Computed values

We ran r²SCAN+rVV10, for the best-conducting or the mean polarisation on IrTe4Y5 in R-3m (remark: above a zero of ε1 at 1.77 eV that is too damped to count) and found that its energy of the lowest plasmon for the best-conducting or the mean polarisation is 15.79 eV.
We ran HSE06 on Li6O9Si2Ti in Cmc21 and found that its calculated band gap is 5.4 eV.
We ran r2SCAN on alpha-manganese selenide in Fm-3m and found that its hole mass in the heaviest direction is 0.38 mₑ, its holes' distance to the next band at their edge is 0.00 eV, its electrons' least distance to the next band, among the states near their edge is 0.37 eV and its holes' least distance to the next band, among the states near their edge is 0.00 eV.
We ran r²SCAN+rVV10 on barium disulfide (BaS2) in I4/mcm and found that its change of the mean refractive index with pressure is 16.26 10⁻³ per GPa, its largest stress-optic coefficient is 27.8 per TPa, its largest acousto-optic figure of merit for longitudinal sound is 18.99 10⁻¹⁵ s³/kg and its largest Brillouin figure n⁷p²/ρv is 346.9 10⁻⁹ m² s/kg.
When Pb3Te2I2 in C2/m is calculated with r²SCAN, of the electrons alone, the birefringence is 0.749 and the refractive index is 3.286.
We ran r²SCAN+rVV10 on bismuth chloride (BiCl3) in Pnma and found that its magnetic moment is 0.0 μB/atom.
As measured, RhTe2 (phase not stated) has a band gap of 0 eV (a metal, no gap). We ran r2SCAN on RhTe2 in C2/m and found that its calculated band gap is 0.0 eV.
We ran HSE06 on ClInS in P21/m and found that its calculated least direct gap is 2.67 eV.
We ran G0W0@r²SCAN (with r²SCAN's spin-orbit coupling added) on Na2S4SbTl in P-421c and found that its calculated least direct gap by G0W0 with spin-orbit coupling is 3.50 eV and its calculated excess of the least direct gap over the band gap by G0W0 with spin-orbit coupling is 0.21 eV.
We ran HSE06 on As2AuI8Li in P1 and found that its calculated least direct gap is 2.85 eV.
We ran r2SCAN on potassium hexahydridosilicate (K2SiH6) in P63mc and found that its volume is 13 Å³/atom.
When KTe3 in C2/m is calculated with r²SCAN+rVV10, the magnetic moment is 0.0 μB/atom.
Experimentally, AgReO4 (I41/a) has a density of 7.05 g/cm³ (298 K). We ran r2SCAN on scheelite-type silver perrhenate and found that its density is 7.13 g/cm³, its energy above competing phases is -147 meV/atom and its cohesive energy is 5.04 eV/atom.
We ran r2SCAN on KSi2N3 in Cmc21 and found that its calculated band gap is 4.3 eV.
As measured, NiSi (Pnma) has a volume of 12.09 Å³/atom (diffraction). We ran r2SCAN on B2 nickel monosilicide in Pm-3m and found that its volume is 11 Å³/atom.
When BCoW in Pnma is calculated with r2SCAN, the width of the hyperbolic range of photon energy is 0.00 eV, the chroma C* is 5, the lightness L* is 81, the redness a* is -1, the yellowness b* is 5 and the least plasma energy over polarisations is 1.66 eV.
When La2S4Sn in Cc is calculated with r2SCAN, the electronic permittivity is 8.43.
We ran r²SCAN+rVV10 on MgSe4SiTl2 in C2 and found that its formation energy is -0.7 eV/atom.
When F6LuNa3 in Cm is calculated with HSE06, the calculated band gap is 8.6 eV.
We ran HSE06 on strontium selenogallate (SrGa2Se4) in P4/nbm and found that its calculated least direct gap is 2.80 eV.
We ran PBEsol with the coupling to phonons on MgScZr in P4mm and found that its Sommerfeld coefficient γ is 11.09 mJ/(mol K²).
We ran Boltzmann equation in PET-MAD, on a structure that the potential relaxed and DFT didn't on ordered NaTaTe0.5S1.5 in P3m1 (temperature: 300) and found that its mean lattice thermal conductivity at 300 K by the Boltzmann equation in a learned potential is 8.06 W/(m K), its lattice thermal conductivity in its best direction at 300 K by the Boltzmann equation in a learned potential is 11.39 W/(m K), its lattice thermal conductivity in its worst direction at 300 K by the Boltzmann equation in a learned potential is 1.41 W/(m K), its ratio of the best direction's lattice thermal conductivity to the worst's at 300 K by the Boltzmann equation in a learned potential is 8.08, its mean lattice thermal conductivity with one isotope of each element at 300 K by the Boltzmann equation in a learned potential is 8.13 W/(m K) and its mean width of the phonons, as a share of their frequency, at 300 K by the Boltzmann equation in a learned potential is 1.3 %.
We ran linear response in PBEsol on Au2C2NbTi3 in P3m1 and found that its electron-phonon coupling λ is 0.56.
When CaH4I2Si2 in C2/m is calculated with rev-vdW-DF2, the density is 3.05 g/cm³ and the energy above competing phases is 50 meV/atom.